DFT results

Task: estimate the GGA-PBEsol result for SrRuSe3 (Imma, no. 74).
Answer: density of states within about 0.2 eV of the Fermi level 0.872 states/eV per atom

Q: What does DFT-LDA give for ordered In0.2Ga0.8Bi (R3m, no. 160)?
A: The density of states within about 0.2 eV of the Fermi level is 0.135 states/eV per atom.

Task: estimate the GGA-PBEsol result for ordered In1.5Ga0.5O3 (R3, no. 146) (biaxial ε_∥ = -2.4%, (0001) plane).
Answer: calculated band gap 1.56 eV

Task: estimate the HSE result for Mn2AsCl (Cm) (on the lattice of Mn2PCl).
Answer: largest spin moment on one atom 3.754 μB

In experiments on K2NiF4 (I4/mmm), the volume is 14.99 Å³/atom (diffraction).
Q: What does GGA-PBEsol give for K2NiF4 (I4/mmm, no. 139)?
A: The volume is 14.7 Å³ per atom.

Q: What does GGA-PBEsol give for ordered ZnTa0.5Nb1.5Ge2Sb (I4mm, no. 107)?
A: The volume is 17.9 Å³ per atom.

Task: estimate the r²SCAN result for Hf3WTi2N6 (C2/m, no. 12) (at the lattice parameters of Hf3ZrTi2N6).
Answer: mean distance to the nearest neighbour 2.185 Å and mean distance from the W site to its 6 nearest neighbours 2.268 Å

Q: What does PBE+U give for Sr3InNiO6 (R-3c, no. 167)?
A: The largest spin moment on one atom is 1.480 μB.

Q: What does revPBE give for α-Ta2C (P-3m1) (-1% biaxial strain in the (0001) plane)?
A: The energy relative to the unstrained cell is 4.919 meV/atom and the mean in-plane stress, positive in tension is -5.624 GPa.

Experiment gives TlI (Cmcm) an electronic permittivity of 7.7 (square of refractive index, labelled sodium D line).
Task: estimate the r²SCAN result for TlI (Fm-3m).
Answer: mean electronic relative permittivity 5.093

Task: estimate the HSE result for wurtzite CuH.
Answer: calculated band gap 1.61 eV

Experimentally, InN (F-43m) has a highest zone-centre phonon of 457 cm⁻¹ (film, Raman scattering).
Task: estimate the PET-MAD-S 1.6+D3(BJ) (machine-learned potential) result for wurtzite InN (remark: without LO-TO splitting).
Answer: highest zone-center phonon 578 cm⁻¹

Q: What does r²SCAN give for Ru2PtNi9 (P4/mmm)?
A: The magnetic moment is 0.97 μB per atom.

Task: estimate the GFN1-xTB (tight binding) result for ordered Sn0.75Ge0.25 (P-4m2, no. 115) (biaxial ε_∥ = -1.6%, (001) plane) (remark: without LO-TO splitting).
Answer: highest zone-center phonon 226 cm⁻¹

Task: estimate the GW (G₀W₀@PBEsol) result for Zn3S2Se (P3m1, no. 156) (biaxial ε_∥ = -2.4%, (11-20) plane).
Answer: calculated smallest direct gap 2.350 eV

Q: What does PET-OMat-S (machine-learned potential) give for Ba3HfTi2O9 (Pmm2, no. 25) (biaxial ε_∥ = -1.2%, (100) plane)?
A: The volume is 13.7 Å³ per atom.